NbPt2 (Immm, #71), uniaxial [010] strain of +1% by r2SCAN => V/N 16 Å³ per atom; vs measured: unstrained NbPt2 (Immm): volume 15.60 Å³/atom (diffraction)
AgAuSn (I4mm) by optB88-vdW => V/N 21 Å³ per atom
Be2SSe (I-42d), at 4 GPa by r2SCAN => V/N 15 Å³ per atom
NaKInGaF6 (F-43m) by PET-MAD-S 1.6 (machine-learned potential) => V/N 14 Å³ per atom
Pt3Pd6TlCd2 (C2/m) by SOGGA => V/N 16 Å³ per atom
scheelite SrWO4 by PBEsol => V/N 14 Å³ per atom
NiSi2P3 (Imm2, #44), uniaxial [100] strain of +3% by LDA => V/N 17 Å³ per atom
Cd4SSe3 (Pm, #6), (001) biaxial strain, ε = +0.8% by LDA => V/N 27 Å³ per atom
RbNa2H3 (Immm, #71), uniaxial [001] strain of -0.75% by mBEEF => V/N 19 Å³ per atom
LuMgNO (P4/mmm, #123), (110) biaxial strain, ε = +3% by PET-OMAD-S (machine-learned potential) => V/N 12 Å³ per atom
Y2O2Te (I4/mmm), +1.6% biaxial strain in the (110) plane by PBEsol => V/N 19 Å³ per atom
NaZnCdAlSe3S (P1, #1) by LDA => V/N 24 Å³ per atom
K2AuBr2Cl2 (Cmmm), -0.5% biaxial strain in the (001) plane by vdW-DF3-opt1 => V/N 29 Å³ per atom
Cd2SnGeN4 (I-4) by WC => V/N 14 Å³ per atom
YCuSe2 (C2/m, #12) by LDA => V/N 22 Å³ per atom
In2LuAlSe4S2 (P1) by MACE-MPA-0+D3(BJ) (machine-learned potential) => V/N 23 Å³ per atom